[DFT (r2SCAN)] Cu2GeSeS2 in Cc: bulk elastic modulus = 76 GPa
[r²SCAN+D3(BJ)] C5H4Br2OS2 in C2/c: bulk elastic modulus = 12 GPa
[PET-MAD-S 1.6 (machine-learned potential)] AgCu3 in C2/m: volume = 13 Å^3/atom
[SCAN+rVV10] In3GaNAs3 in R3m: computed bandgap energy = 0.0 eV
[SevenNet-0 (machine-learned potential)] Y4PdO7 in C2/m: lowest zone-centre optic mode frequency (negative when imaginary) = -26.81 cm⁻¹
[r²SCAN+D3(BJ)] C14H16Ag2N6O8 in P-1: length of lattice vector b = 7.982 angstrom, lattice constant c = 8.785 angstrom, crystallographic density Dx = 2.257 g cm⁻³, average nearest-neighbor distance = 1.196 angstrom, shortest N–neighbor distance in the first coordination shell = 1.246 angstrom, distance from nitrogen to the furthest atom in its first coordination sphere = 1.379 angstrom; vs measured: a = 8.076, b = 8.084, c = 8.808 Å (153 K, on the paper's own axes)
[DFT (PBEsol)] Pt4NiCu5 in P4/mmm: crystallographic density Dx = 15.01 g cm⁻³, average nearest-neighbor distance = 2.566 angstrom, lattice constant a = 2.727 angstrom, lattice constant c = 17.21 angstrom, ⟨d⟩ from the Ni site to its 12 NNs = 2.535 angstrom
[DFT (r2SCAN)] ScHfGa in P4/nmm, fixed ScHfSn cell: DOS near EF (about ±0.2 eV) = 0.802 states/eV per atom